First-principles data

Within DD-r²SCANH, KTP-type RbTiPO5 is found to have a calculated smallest valence-to-conduction band gap at the same k-point of 6.006 eV. In experiments on RbTiPO5 (Pna21), the optical gap is 3.35 eV (along b, polarized transmission).
Cu4AgAl5 (space group #123) was studied in r2SCAN (remark: doubtful: the cell's symmetry or starting geometry may have kept it from a lower structure), where its lattice parameter a equals 2.817 angstrom, its unit-cell parameter c equals 17.31 angstrom, its shortest center-to-vertex distance in the Cu coordination polyhedron equals 2.570 angstrom and its largest Cu–ligand distance in the first coordination shell equals 2.817 angstrom.
Mg2Hg3SSe4 (space group #160) was studied in HSE06, where its calculated band gap equals 0.7 eV.
CdSn4Se5 (space group I4/m) (at 1.5 GPa) was studied in r2SCAN, where its ΔV/V0 equals -2.722 %.
YCu2GeP (space group #107) was studied in optB88-vdW, where its calculated band gap equals 0.0 eV.
Within rVV10, CBr2OS (space group #14) (remark: without LO-TO splitting) is found to have a highest Γ-point phonon frequency of 1753 1/cm.
RuCo2IrRh2Al6 (space group #25) was studied in HSE06, where its calculated band gap equals 0.0 eV.
SbAsTe3 (space group #1) was studied in PET-OMat-S+D3(BJ) (machine-learned potential), where its atomic volume equals 31 Å³/atom.
Within PET-OMat-S (machine-learned potential), Ca2Pd2InSn3 (space group #8) is found to have a frequency of the lowest Γ-point optical mode (negative values denote imaginary frequencies) of 59.62 1/cm.
BaMnAs2 (space group #139) (P = 1.5 GPa) was studied in r²SCANh, where its largest local magnetic moment (spin contribution) equals 3.834 μB.
Within r2SCAN, Mg2Fe3In (space group #166) is found to have an atomic volume of 17 Å³/atom.
Within r2SCAN, Fe4CoBi4 (space group I4/m) is found to have an atomic volume of 21 Å³/atom.